DFT results

NiCu2Al (space group P4/mmm) | PET-OMat-S (machine-learned potential) | frequency of the lowest Γ-point optical mode (negative values denote imaginary frequencies) 166.0 cm-1
tetragonal Ti₂IrSi₃ (space group #123) | PBEsol (remark: without LO-TO splitting) | highest optical phonon frequency at Γ 419 cm-1
rhombohedral NiCu₂In₄ (space group #166) | r2SCAN | frequency of the lowest Γ-point optical mode (negative values denote imaginary frequencies) 75.10 cm-1
trigonal Ta₂WPtSe₈ (space group #156) | optB88-vdW | DOS within ~0.4 eV of EF 0.561 states/eV per atom
tetragonal Ti₃Au (space group #139), lattice fixed to that of Ti₃Cu | PBEsol | c-axis resistivity–mean free path product 13.58 10⁻¹⁶ Ω m²
monoclinic WAlSe₄ (space group #12) | PET-MAD-S 1.6 (machine-learned potential) (remark: without LO-TO splitting) | highest optical phonon frequency at Γ 357 cm-1
VRh (space group P4/mmm) | rMS-RPBEl | V/N 13 A^3/atom; vs lab value: volume 13.58 Å³/atom (diffraction)
KO8 (space group I4mm) | HISS | DOS within ~0.2 eV of EF 0.378 states/eV per atom
orthorhombic RbAgO₂ (space group #47) | PBEsol | frequency of the lowest Γ-point optical mode (negative values denote imaginary frequencies) 69.14 cm-1
NiBi2 (space group C2/m), at 1.5 GPa | PBEsol | DOS within ~0.2 eV of EF 0.441 states/eV per atom
orthorhombic KCa₂TaO₅ (space group #71) | r2SCAN | E_form -3.0 eV/atom
trigonal Cs₂LaAgI₆ (space group #164) | PET-MAD-S 1.6 (machine-learned potential) (remark: without LO-TO splitting) | highest optical phonon frequency at Γ 144 cm-1
rhombohedral CaPbTe₂ (space group #166) | MS1 | harmonic mean of the directional hole effective masses 0.295 m₀
rhombohedral InGa₄PBi₄ (space group #160) | r2SCAN | frequency of the lowest Γ-point optical mode (negative values denote imaginary frequencies) 22.25 cm-1
La3YAl4S12 (space group Pm) | optB88-vdW (remark: doubtful: it includes the strain energy of another functional's geometry) | E_form -1.9 eV/atom
monoclinic Ca₂HfNbN₄ (space group #10) | r2SCAN | average Nb-site bond length (6 nearest neighbors) 2.191 Å
Cu3In2Te2 (space group R-3m) | vdW-DF3-opt1 | DOS within ~0.2 eV of EF 0.227 states/eV per atom
orthorhombic Cu₂HgSnSe₂Te₂ (space group #42), under uniaxial strain of +0.5% in the [010] direction | SevenNet-0 (machine-learned potential) (remark: without LO-TO splitting) | highest optical phonon frequency at Γ 177 cm-1
Zn2C (space group P63/mmc) | PBEsol+D3(BJ) | V/N 13 A^3/atom
tetragonal MoIr₄Al₅ (space group #123) | MACE-MPA-0 (machine-learned potential) | V/N 14 A^3/atom
M-type LuTaO₄, under biaxial strain of -1.6% in the (001) plane | r2SCAN+SOC | calculated minimum direct energy gap 4.538 eV
orthorhombic Cu₅As (space group #65), lattice fixed to that of Fe₅As | r2SCAN (remark: doubtful: it relaxed to a cell whose proportions differ from the given one's by over 8%; without LO-TO splitting) | highest optical phonon frequency at Γ 221 cm-1
trigonal HfSnSe₂Te₂ (space group #164) | HSE06+D3(BJ) | V/N 26 A^3/atom
orthorhombic Ag₁₀PtAu (space group #69) | EAM (force field) | frequency of the lowest Γ-point optical mode (negative values denote imaginary frequencies) 46.04 cm-1